Computed values

CuCrZrSe4 (Imma) | HSE06 hybrid DFT | theoretical Eg^dir 0.48 eV
CuInTiS3 (Cmcm) | HSE06 hybrid DFT | theoretical Eg^dir 0.41 eV | theoretical E_gap with SO coupling 0.37 eV | theoretical smallest same-k valence-to-conduction gap with SOC 0.41 eV
SrP3N6H (P21/c) | r2SCAN meta-GGA | theoretical Eg^dir 4.98 eV
KIn4S5Cl (P21/m) | r2SCAN meta-GGA | theoretical Eg^dir 2.11 eV
C2H10F10N2Np2 (C2/c) | r²SCAN+rVV10 | theoretical Eg^dir 1.45 eV | theoretical E_gap with SO coupling 1.29 eV
Zn2TaMoO6 (P21/m) | HSE06 hybrid DFT | theoretical Eg^dir 2.56 eV
lutetium pyrosilicate (Lu2Si2O7) (P21/c) | HSE06 hybrid DFT | theoretical Eg^dir 6.71 eV | theoretical E_gap with SO coupling 6.60 eV; vs measured: Lu2Si2O7 (C2/m): optical gap 7.15 eV (10 K, exciton peak in synchrotron VUV luminescence excitation)
RbCuThTe3 (Cmcm) | HSE06 hybrid DFT | theoretical Eg^dir 1.79 eV | theoretical E_gap with SO coupling 1.52 eV | theoretical smallest same-k valence-to-conduction gap with SOC 1.62 eV
rubidium hexachlorostannate (Rb2SnCl6) (Fm-3m) | GW (G0W0 from r²SCAN) | theoretical Eg^dir 5.37 eV | renormalisation factor Z at the valence-band maximum 0.80 | quasiparticle weight at the conduction band minimum 0.84 | theoretical E_gap with SO coupling 5.35 eV | theoretical smallest same-k valence-to-conduction gap with SOC 5.35 eV; vs measured: optical gap 4.42 eV (powder, diffuse reflectance)
Na3Li3Sc2F12 (Ia-3d) | HSE06 hybrid DFT | theoretical Eg^dir 9.52 eV | theoretical E_gap with SO coupling 9.41 eV
InSbI4 (C2/m) | HSE06 hybrid DFT | theoretical Eg^dir 1.51 eV | theoretical E_gap with SO coupling 1.02 eV | theoretical smallest same-k valence-to-conduction gap with SOC 1.33 eV
Ca4BiSbI2 (P2/m) | HSE06 hybrid DFT | theoretical Eg^dir 1.61 eV | theoretical E_gap with SO coupling 1.21 eV | theoretical smallest same-k valence-to-conduction gap with SOC 1.21 eV
Ca3GdSb3 (Cc) | HSE06 hybrid DFT | theoretical Eg^dir 1.20 eV | theoretical E_gap with SO coupling 0.70 eV
MnPtRhO6 (P-31c) | HSE06 hybrid DFT | theoretical Eg^dir 0.47 eV
CsRbAuCl (R3m) | r²SCAN+rVV10 | theoretical Eg^dir 3.35 eV | theoretical E_gap with SO coupling 3.01 eV
BiCoVO5 (P-1) | r²SCAN+U | theoretical Eg^dir 2.77 eV | theoretical E_gap with SO coupling 2.62 eV